Simulation summary

1. As1 Cu1 Mg1 (P4/nmm): r2SCAN average volume per atom 16 Å^3/atom [measured: volume = 16.31 Å³/atom (diffraction)]
2. Ho1 Ir1 Rh1 Si2 (P4/nmm), H interstitial (H_i): r2SCAN (remark: 4f moments left out) H–host binding energy for a single guest atom -0.55 eV, partial atomic volume of a single added H atom 1.8 Å³, change in total magnetization of the cell upon insertion of one H atom 0.00 μB